First-principles data

tetragonal Rh3Zn2In [P4/mmm, #123] by DFT-r2SCAN -> enthalpy of formation -0.47 eV/atom
tetragonal CaIrRuGe2 [I-4m2, #119], in the unit cell of CaCoRuGe2 by DFT-r2SCAN -> lowest ω_opt(Γ) (< 0 if imaginary) 128.0 cm^-1
Zr2HfIn3 [P4/mmm] by r2SCAN+SOC -> N(E) within ~0.2 eV of EF 0.558 states/eV per atom
CaAlGa3O7 [P1], +1% uniaxial strain along [010] by DFT-HSE06 -> lowest ω_opt(Γ) (< 0 if imaginary) 90.50 cm^-1
trigonal In2B4As3Sb3 [P3m1, #156] by DFT-PBEsol -> computed band gap 0.00 eV
Ta3Sn [Pm-3n], -1.5% uniaxial strain along [111] by DFT-PBEsol -> N(E) within ~0.2 eV of EF 1.115 states/eV per atom
rhombohedral Cd7Se6Te [R3m, #160] by DFT-PBEsol -> GH 14.86 GPa, E_Hill 40.56 GPa, elastic tensor component C11 74.36 GPa, elastic tensor component C12 40.21 GPa, elastic tensor component C13 35.52 GPa, elastic tensor component C33 78.97 GPa
tetragonal LaCuIn3 [I4mm, #107] by DFT-PBEsol -> volume 23.2 Å³ per atom
trigonal Ru2NiAl3 [P-3m1, #164] by mBEEF -> N(E) within ~0.2 eV of EF 0.218 states/eV per atom
monoclinic Ag2BiSbSe4 [P2/m, #10] by DFT-HSE06 (remark: without LO-TO splitting) -> highest-frequency Γ mode without LO–TO splitting 160 cm^-1
trigonal CsLiTeCl6 [P312, #149] by DFT-r2SCAN -> volume 33.6 Å³ per atom
orthorhombic La2Pt4ZnAg3 [C222, #21], +2% (100) biaxial strain by DFT-r2SCAN -> a 5.542 angstrom, b-axis length 13.10 angstrom, c 5.753 angstrom, ρ_calc 11.51 g cm⁻³, average nearest-neighbor distance ⟨dNN⟩ 2.771 angstrom, shortest Zn–neighbor distance in the first coordination shell 2.681 angstrom
KNbO3 [P4mm] by DD-RSH-CAM -> computed min. direct gap 5.005 eV
tetragonal MgZn2S3 [I-4m2, #119] by MS0 -> volume 20.6 Å³ per atom
monoclinic Na2H2ClF3 [Pm, #6], biaxially strained by +4.5% in the (001) plane, cell otherwise fixed by sX-LDA -> computed band gap 5.48 eV
rhombohedral Pb3CdSe3Te [R3m, #160] by SCAN+rVV10 -> computed band gap 0.74 eV
trigonal SrCoO6Cl [P312, #149] by DFT-PBEsol -> computed band gap 1.01 eV
rhombohedral SrCu2Ge [R-3m, #166] by DFT-PBEsol -> product of resistivity and electron mean free path, averaged over directions 16.04 10⁻¹⁶ Ω m², (ρλ)_ab 13.26 10⁻¹⁶ Ω m², (ρλ)_c 27.65 10⁻¹⁶ Ω m², Poisson's ratio from the Hill-averaged bulk and shear moduli 0.281, polycrystalline longitudinal elastic wave velocity vl 4.208 km s⁻¹, transverse elastic wave velocity in the polycrystal 2.323 km s⁻¹
Fe3Ge [Fm-3m], +2.4% uniaxial strain along [111] by r2SCAN+rVV10 -> N(E) within ~0.2 eV of EF 0.795 states/eV per atom, average electron speed at the Fermi level 3.512 10⁵ m/s, spin polarisation in the vicinity of the Fermi level -52.06 %, highest spin moment of any atom 2.710 Bohr magnetons, energy relative to the unstrained structure 4.750 meV/atom, uniaxial tensile stress (negative in compression) 5.296 GPa; vs observed: unstrained Fe3Ge (Pm-3m): ordered moment = 2.2 μB (for Fe, magnetization and Mossbauer spectroscopy)
monoclinic In4Pb [C2/m, #12] by DFT-HSE06 -> computed band gap 0.00 eV
c-Zr3N4 [I-43d], +1% biaxial strain in the (001) plane by Hartree-Fock -> lowest ω_opt(Γ) (< 0 if imaginary) 81.06 cm^-1
hexagonal YW2B6 [P6/mmm, #191] by DFT-r2SCAN -> ρ_calc 10.04 g cm⁻³, average nearest-neighbor distance ⟨dNN⟩ 1.972 angstrom, a 5.332 angstrom, c 3.503 angstrom, average distance from the W site to its 12 nearest neighbors 2.483 angstrom
monoclinic TaNbO2Br4I2 [Cm, #8] by r2SCAN+D3(BJ) -> average distance between Nb and its 2 nearest neighbours 1.924 angstrom, average distance between Ta and its 2 nearest neighbours 1.924 angstrom
monoclinic Cd5S4Se [Cm, #8], uniaxial strain ∥ [010]: +4.5%, transverse dimensions constant by DFT-PBEsol (remark: without LO-TO splitting) -> highest-frequency Γ mode without LO–TO splitting 275 cm^-1